DFT results

- tetragonal ScLaAs [P4/nmm]: MACE-MPA-0 (machine-learned potential) elastic stiffness coefficient c<sub>44</sub> 26.32 GPa, Poisson's ratio (Voigt–Reuss–Hill average) 0.259, speed of sound (longitudinal, polycrystalline) 4.188 km/s, speed of sound (shear waves, polycrystal) 2.388 km/s, Debye temperature (elastic) 272.2 K
- hexagonal DyCsS<sub>2</sub> [P6<sub>3</sub>/mmc]: PET-OMat-S (machine-learned potential) lowest q = 0 optical phonon frequency ν<sub>opt</sub> (minus sign if imaginary) 33.37 cm⁻¹
- monoclinic Ga<sub>2</sub>Li<sub>2</sub>Se<sub>3</sub>Te [C2]: DD-r2SCANH+SOC calculated direct band gap 3.320 eV
- HgTe [F-43m], +1.5% biaxial strain in the (110) plane: PBEsol (remark: without LO-TO splitting) highest optical phonon frequency at Γ 106 cm⁻¹; vs experiment: HgTe (zinc blende, F-43m): highest zone-centre phonon = 116 cm⁻¹ (film, 1.5 K, resonant Raman scattering)
- cubic CdZnBa<sub>2</sub> [Fm-3m]: PBEsol lowest q = 0 optical phonon frequency ν<sub>opt</sub> (minus sign if imaginary) 60.07 cm⁻¹
- trigonal HgCdSe<sub>2</sub> [P3m1], 4:4 superlattice: PBEsol V/N 29 Å^3/atom
- Zr5TaIr2 [P-4m2], on the lattice of Ti5TaIr2: HSE06 DOS near E<sub>F</sub> (about ±0.2 eV) 0.721 states/eV per atom
- tetragonal Al<sub>4</sub>Ir<sub>5</sub>RuMo<sub>2</sub> [I4/mmm], -1.6% [100] uniaxial strain: PBEsol (remark: without LO-TO splitting) highest optical phonon frequency at Γ 396 cm⁻¹
- tetragonal HgLiFrS<sub>2</sub> [I-4m2], applied [110]–[001] shear of +0.75%: r2SCAN calculated band gap 1.5 eV
- cubic CmCo<sub>2</sub> [Fd-3m]: r2SCAN (remark: not the ground state) enthalpy of formation 0.0 eV atom⁻¹
- CaO (calcia): PBEsol V/N 14 Å^3/atom; vs experiment: volume = 13.94 Å³/atom (298 K, diffraction)
- cubic SnTiCa<sub>2</sub>O<sub>6</sub> [Fm-3m]: HISS V/N 12 Å^3/atom